Calculated properties

DFT (PBEsol) predicts that Mg3Sc2O6 (R3m) has an average volume per atom of 12.1 A^3/atom. rVV10 predicts that elemental iodine (I4/mmm, no. 139) has an average volume per atom of 39.8 A^3/atom. Experimentally, I (Cmce) has a volume of 42.63 Å³/atom (diffraction). DFT (PBEsol) gives As$_{4}$Nb$_{3}$Se$_{4}$Ta (C2, no. 5) (P = 5 GPa) an average volume per atom of 17.7 A^3/atom. DFT (PBEsol) predicts that La2Cd2Ge (Cmcm) (-1.5% uniaxial strain along [100]) has an average volume per atom of 27.1 A^3/atom.